compound, space group, system, theory, remark, result, measured
S2 Sb2 Sn1 Te2, R3m, "Se substituting for Te (3-fold site), 1 in 8", PW91, doubtful: it includes the strain energy of another functional's geometry, substitution energy -0.13 eV, -
Cd4SSe3, Cm, -, HSE03, -, calculated widest gap near the Fermi level 1.523 eV; calculated gap between filled and empty levels 1.523 eV, -
(112̄0)-oriented F1 Nb1 Sb1 surface, R3m, 4.6 Å film, DFT (PBE), -, density of states within about 0.2 eV of the Fermi level 0.401 states/eV per atom, -
Bi1 Sb3 Te6, Cm, "neutral Sb vacancy (site 2 of 3), 30-atom cell", r2SCAN+D3(BJ), -, calculated widest gap near the Fermi level 0.409 eV; calculated gap between filled and empty levels 0.000 eV, "undoped Bi1 Sb3 Te6 (alloy, R-3m): band gap 0.17 eV (FTIR absorption edge)"
Ag1 Cu1 I2, P2₁/m, "2D sheet, 2 layers", PBE+D3(BJ), -, cleavage energy 0.34 J/m², -
ordered Hf₀.₅Ti₀.₅O₂, C2/m, -, rVV10, -, calculated widest gap near the Fermi level 2.759 eV; calculated gap between filled and empty levels 2.759 eV, "Hf0.5Ti0.5O2 (orthorhombic, Pbcn): optical gap 3.42 eV (nanostructure, nanocrystalline sputtered film, allowed indirect transition, optical transmission)"
hexagonal moly disilicide, -, -, optB88-vdW, -, calculated gap between filled and empty levels 0.052 eV, -
Ga8 S3 Se3 Te2, P3m1, "Ge substituting for Ga (site 2 of 8), 1 in 24", PBE+D3(BJ), -, lattice constant a 3.793 Å; lattice constant c 31.73 Å; mean distance from the doped site to its 4 nearest neighbours 2.628 Å; change in volume per atom 0.194 %, -
(010)-oriented Ge2 Sn1 Te3 surface, Cm, 4.2 Å film, DFT (PBEsol), -, surface energy 0.27 J/m², -
Zr2PtCu, -, "(110) film, about 9 Å thick, with Au for the outermost Cu", DFT (PBE), -, density of states within about 0.2 eV of the Fermi level 0.893 states/eV per atom, -
tin monocarbide (SnC), P6₃mc, "Fe substituting for Sn (site 2 of 2), 1 in 16", DFT (PBEsol), -, lattice constant a 3.535 Å; lattice constant c 11.52 Å; mean distance from the doped site to its 4 nearest neighbours 1.938 Å; change in volume per atom -2.084 %, -
Al1 Ga1 O3, R3̄, "Si substituting for Ga, 12.5% Si", revPBE+D3, -, calculated widest gap near the Fermi level 4.041 eV; calculated gap between filled and empty levels 0.000 eV, "Al1 Ga1 O3 (alloy, R-3c): band gap 6.45 eV (film, XPS energy-loss onset)"